Task: estimate the DFT (PBEsol) result for the Au-Cu-In compound AuCu<sub>3</sub>In<sub>4</sub> in P2/m (remark: doubtful).
Answer: a 5.091 Å and unit cell dimension b 4.086 Å

Q: What does DFT (PBEsol) give for bismuth antimonate (BiSbO<sub>4</sub>) in Cmmm (-0.8% equibiaxial strain in (001))?
A: The a is 7.083 Å, the unit cell dimension b is 7.282 Å, the lattice parameter c is 3.294 Å, the crystallographic density D<sub>x</sub> is 7.715 g cm⁻³, the average nearest-neighbor distance is 2.050 Å and the minimum first-shell coordination distance d<sub>min</sub> of Bi is 2.292 Å.

Task: estimate the PBE+D3(BJ) result for ZrHf<sub>3</sub>S<sub>7</sub>Se in Cm (uniaxially strained by +2.4% along [010]).
Answer: a 23.88 Å, unit cell dimension b 3.708 Å, lattice parameter c 6.239 Å, crystallographic density D<sub>x</sub> 5.778 g cm⁻³, average nearest-neighbor distance 2.544 Å and minimum first-shell coordination distance d<sub>min</sub> of Zr 2.541 Å

Experiment gives PbTiO3 (Pm-3m) a = 3.964 Å (cubic perovskite, cubic phase). Experiment gives PbTiO3 (P4mm) a density of 7.72 g/cm³ (ceramic).
Q: What does DFT (PBE) give for cubic lead titanate in Pm-3m (starting from the Pm-3m structure)?
A: The a is 3.967 Å, the crystallographic density D<sub>x</sub> is 8.060 g cm⁻³, the average nearest-neighbor distance is 2.148 Å and the shortest interatomic distance involving Pb is 2.805 Å.

Task: estimate the rev-vdW-DF2 result for the platinum palladium selenide PtPdSe<sub>4</sub> in P2<sub>1</sub>/c (+3% equibiaxial strain in (001)).
Answer: a 5.962 Å, unit cell dimension b 6.102 Å, lattice parameter c 7.013 Å, crystallographic density D<sub>x</sub> 8.038 g cm⁻³, average nearest-neighbor distance 2.484 Å and minimum first-shell coordination distance d<sub>min</sub> of Se 2.466 Å

Q: What does DFT (PBE) give for a free-standing 2D crystal of molybdenum trioxide (MoO<sub>3</sub>)?
A: The a is 3.679 Å, the unit cell dimension b is 3.929 Å, the average nearest-neighbor distance is 1.766 Å, the separation of the outermost nuclei along the surface normal is 6.384 Å, the minimum first-shell coordination distance d<sub>min</sub> of Mo is 1.680 Å and the distance from molybdenum to the furthest atom in its first coordination sphere is 2.193 Å.

In the lab, Fe2SrP4O14 (P-1) shows a = 4.795, b = 7.108, c = 7.83 Å (diffraction, on the paper's own axes).
Task: estimate the DFT (PBE) result for Fe<sub>2</sub>SrP<sub>4</sub>O<sub>14</sub> in P-1 (spin-polarized, FM).
Answer: a 4.889 Å, unit cell dimension b 7.196 Å, lattice parameter c 8.034 Å, crystallographic density D<sub>x</sub> 3.361 g cm⁻³ and average nearest-neighbor distance 1.625 Å

Q: What does DFT (PBE) give for HfSi2O6 in C222?
A: The a is 5.213 Å, the unit cell dimension b is 9.901 Å, the lattice parameter c is 6.020 Å, the crystallographic density D<sub>x</sub> is 3.534 g cm⁻³, the average nearest-neighbor distance is 1.664 Å and the minimum first-shell coordination distance d<sub>min</sub> of Hf is 1.947 Å.